| Crystal | Space group | System | Functional | Remark | Result | experimental value |
|---|---|---|---|---|---|---|
| ZrS2 | R-3m | at 1.5 GPa | r2SCAN+D3(BJ) | - | cell length a 3.652 Å; lattice parameter c 17.36 Å; mass per unit volume 3.858 g/cc; mean NN distance 2.554 Å; d_min(S–first shell) 2.554 Å; d_max from S to its first coordination shell 2.554 Å | ZrS2 (phase not stated) at ambient pressure: density = 3.87 g/cm³ (hexagonal) |
| AuK5Br4 | C2/m | constrained to the K5AuCl4 lattice | r²SCAN | - | mean NN distance 3.179 Å; ⟨dNN⟩ (Br site, 6-fold coordination) 3.180 Å | - |
| LuCaNaH6 | P-6 | biaxially strained by -1.5% in the (0001) plane | r2SCANh | - | theoretical energy band gap 4.25 eV | - |
| Ba2H2Br3Cl | Pm | - | GGA-PBEsol | - | hole effective mass (harmonic mean over directions) 1.026 mₑ; modulus of rigidity (Hill average) 10.49 GPa; E_VRH 28.13 GPa; maximum phonon frequency at Γ (simulation cell) 4125 cm⁻¹; enthalpy of mixing ΔH_mix from the P2/m end members BaHBr2 and BaHCl2 6.926 meV atom⁻¹; VRH Poisson's ratio 0.340 | - |
| BaMg4Ga2Si | P4/mmm | - | HSE12 | - | theoretical energy band gap 0.00 eV | - |
| Al3GaN4 | P-4m2 | biaxially strained by -2.4% in the (001) plane | sX-LDA | - | theoretical energy band gap 4.06 eV | Al0.75Ga0.25N (alloy, wurtzite, P63mc): band gap = 5.25 eV (film, 300 K, deep-UV photoluminescence) |
| Ni2SnGe3 | Pn-3m | - | r²SCAN | - | V/N 16.6 Å³/atom | - |
| inverse spinel SnMg2O4 | Imma | - | MVS | - | theoretical energy band gap 3.84 eV | - |
| W2AlC | P63/mmc | -0.75% biaxial strain in the (10-10) plane | HSE12s | - | V/N 12.9 Å³/atom | - |
| TlHCl | I4/mmm | - | mBJ | - | effective mass of electrons 0.73 mₑ | - |
| AgSr2O2I | R-3m | - | HSE | - | theoretical smallest valence-to-conduction band gap at the same k-point 3.855 eV | - |
| chalcopyrite TlAgSe2 | - | - | GGA-PBEsol | - | formation energy from the elements -0.15 eV/atom | - |
| CdI2-type VTe2 | - | biaxially strained by -4.5% in the (0001) plane | rVV10 | - | electronic density of states near the Fermi level (within about 0.2 eV) 0.643 states/eV per atom; Fermi velocity averaged over the Fermi surface 2.953 10⁵ m/s; spin polarization near EF 3.02 %; maximum atom-resolved spin moment 0.901 Bohr magnetons; E_strain 16.32 meV atom⁻¹; mean in-plane normal stress in the tension-positive convention -2.466 GPa | - |
| Zn2LaMg2 | I4/mmm | biaxially strained by -3% in the (110) plane | r²SCAN | - | lowest zone-center optical phonon frequency (negative if imaginary) 96.22 cm⁻¹ | - |
| CaGe2As2 | C2/m | - | rVV10 | - | V/N 23.9 Å³/atom | - |
| ZrLiCsF6 | P312 | - | SevenNet-0 (machine-learned potential) | - | formation energy from the elements -3.36 eV/atom | - |
| CuPt2Fe | P4/mmm | - | PET-OMat-S (machine-learned potential) | - | V/N 13.9 Å³/atom | - |
| InAg2PdCo | P3m1 | biaxially strained by +2.4% in the (0001) plane | r²SCAN | without LO-TO splitting | ω_max(Γ) 191 cm⁻¹ | - |
| PbRuTeO6 | P312 | - | SevenNet-0 (machine-learned potential) | - | modulus of rigidity (Hill average) 28.20 GPa; E_VRH 75.22 GPa; elastic stiffness c11 146.8 GPa; elastic stiffness c12 80.61 GPa; elastic stiffness c13 50.99 GPa; elastic stiffness c33 76.51 GPa | - |
| Al3GaIn4P8 | P-4m2 | - | HSE | - | theoretical energy band gap 2.28 eV | - |
| Be2Hg2STe3 | Pmm2 | - | BLYP+D4 | - | formation energy from the elements -0.31 eV/atom | - |
| Al7La2Mg | P-4m2 | - | GGA-PBEsol | - | electronic density of states near the Fermi level (within about 0.2 eV) 0.539 states/eV per atom; modulus of rigidity (Hill average) 31.28 GPa; E_VRH 81.54 GPa; elastic stiffness c11 95.13 GPa; elastic stiffness c12 51.67 GPa; elastic stiffness c13 55.65 GPa | - |
| CaInGeH | P3m1 | - | optB88-vdW | - | lowest zone-center optical phonon frequency (negative if imaginary) 119.3 cm⁻¹ | - |
| hafnon (HfSiO4) | - | [110], [001] shear strain component = +4.5% | r²SCAN | - | mean NN distance 1.699 Å; d_min(O–first shell) 1.616 Å; d_max from O to its first coordination shell 1.631 Å | - |
| SnVZr | I4/mmm | - | MS1 | - | V/N 19.4 Å³/atom | - |
| Cd2InAl3O8 | R-3m | - | GGA-PBEsol | - | hole effective mass (harmonic mean over directions) 1.753 mₑ; modulus of rigidity (Hill average) 66.33 GPa; E_VRH 175.8 GPa; elastic stiffness c11 252.9 GPa; elastic stiffness c12 104.6 GPa | - |
| Al5P3Sb2 | R3m | - | GGA-PBEsol | doubtful: the gap is so narrow that the bands may be inverted | effective mass of electrons 0.34 mₑ | - |
| In2AuPd | P-3m1 | biaxially strained by +1.5% in the (0001) plane | r2SCAN-L | - | electronic density of states near the Fermi level (within about 0.2 eV) 0.430 states/eV per atom; Fermi velocity averaged over the Fermi surface 9.066 10⁵ m/s; E_strain 4.998 meV atom⁻¹; mean in-plane normal stress in the tension-positive convention 1.908 GPa | - |
| In4BPAs4 | Imm2 | - | r²SCAN | - | lowest zone-center optical phonon frequency (negative if imaginary) -158.4 cm⁻¹ | - |
| CdAg2GeS4 | I-4 | biaxially strained by +2.25% in the (001) plane | r²SCAN | without LO-TO splitting | ω_max(Γ) 366 cm⁻¹ | - |
| ZnAgCd | P-6m2 | - | GGA-PBEsol | - | electronic density of states near the Fermi level (within about 0.2 eV) 0.223 states/eV per atom; Fermi velocity averaged over the Fermi surface 11.87 10⁵ m/s; modulus of rigidity (Hill average) 29.31 GPa; E_VRH 79.59 GPa; elastic stiffness c11 158.0 GPa; elastic stiffness c12 87.41 GPa | - |
| InPdCa2 | P4/mmm | - | GGA-PBEsol | - | electronic density of states near the Fermi level (within about 0.2 eV) 0.483 states/eV per atom; Fermi velocity averaged over the Fermi surface 6.521 10⁵ m/s; modulus of rigidity (Hill average) 21.46 GPa; E_VRH 56.05 GPa; elastic stiffness c11 75.37 GPa; elastic stiffness c12 30.55 GPa | - |